Calculated properties

We ran r²SCAN+SOC on the (010) surface of La3NPBi (space group P21/m) (8.6 Å film) and found that its ionization potential is 2.8 eV.
When ordered PbSe0.5Te0.5(101) (space group I4_1/amd, no. 141) (t_film = 11.2 Å) is calculated with DFT-r2SCAN, the ionization potential is 4.6 eV.
We ran DFT-PBEsol on the (110) surface of LiAlO2 (space group I41/amd) (6.9 Å film) and found that its ionization potential is 5.5 eV.
When a nanosheet of ordered PtS0.5Se1.5 (space group P2_1/m, no. 11) (1L) is calculated with DFT (LDA), the ionization potential is 6.0 eV.
We ran DFT-r2SCAN on the (11-20) surface of LiBa2AgP2 (space group P-6m2) (4.4 Å film) and found that its ionization potential is 2.6 eV.
When PdLa2O2(100) (space group I4/mmm, no. 139) (t_film = 3.9 Å) is calculated with DFT-PBEsol, the ionization potential is 3.8 eV.
When the (100) surface of θ-Al2O3 (space group C2/m) (11.5 Å film) is calculated with revTPSS, the ionization potential is 6.9 eV.
When Ca2RaSb2(11-20) (space group P-3m1, no. 164) (t_film = 10.3 Å) is calculated with HISS+SOC, the ionization potential is 4.1 eV.
We ran DFT-r2SCAN on a nanosheet of MoWS3Te (space group Cm, no. 8) (1L) (remark: doubtful) and found that its ionization potential is 6.1 eV.
When InTlF3(010) (space group C2/m, no. 12) (t_film = 4.4 Å) is calculated with DFT-r2SCAN, the ionization potential is 6.7 eV.
When S substituting for Cl (next to 1 Mg and 2 Mn) in a sheet of Mg2MnCl6 (1 in 18) is calculated with DFT-PBEsol (remark: doubtful), the ionization potential is 5.7 eV.
When a sheet of Hf2Ti2SnS10 is calculated with HISS, the ionization potential is 7.3 eV.
We ran DFT-PBEsol on Pb5SSe2Te2(100) (space group Imm2, no. 44) (t_film = 8.8 Å) and found that its ionization potential is 4.5 eV.
We ran DFT-HSE06 on the (100) surface of KAuTe2 (space group P4/mbm) (16.1 Å film) and found that its ionization potential is 5.5 eV.
We ran DFT-PBEsol on the (010) surface of MgCdZnTe3 (space group Imm2) (4.5 Å film) and found that its ionization potential is 5.5 eV.
When Sn5S6(010) (space group C2/m, no. 12) (t_film = 11.2 Å) is calculated with DFT-HSE06, the ionization potential is 5.3 eV.
We ran DFT-HSE06 on the (100) surface of SrAgTeF (space group P4/nmm) (4.3 Å film) and found that its ionization potential is 4.4 eV.
We ran DFT-PBEsol on BaLi4As2(11-20) (space group R-3m, no. 166) (t_film = 11.1 Å) and found that its ionization potential is 3.7 eV.
We ran DFT-PBEsol on the (010) surface of γ-CsPbI3 (space group Pnma) (9.5 Å film) and found that its ionization potential is 5.7 eV. In experiments on CsPbI3 (orthorhombic perovskite, Pnma), the ionisation energy is 6.25 eV (film, UPS with fitted band onset).
We ran TPSS on Ba2SH2(11-20) (space group P-3m1, no. 164) (t_film = 8.9 Å) and found that its ionization potential is 3.9 eV.
When Mg2CaS3(010) (space group Immm, no. 71) (t_film = 13.5 Å) is calculated with DFT-HSE06, the ionization potential is 5.8 eV.
When TlAg2AsS4(010) (space group I222, no. 23) (t_film = 16.9 Å) is calculated with HISS (remark: doubtful: the cells may differ in a second way, such as a distortion that only some of them made, so their differences needn't come from the stated change), the ionization potential is 6.3 eV.
We ran DFT-r2SCAN on the (010) surface of Ag2HgSnS3Te (space group Cm) (4.1 Å film) and found that its ionization potential is 6.1 eV.
When BeSrSbH(11-20) (space group P3m1, no. 156) (t_film = 8.4 Å) is calculated with DFT-PBEsol, the ionization potential is 4.4 eV.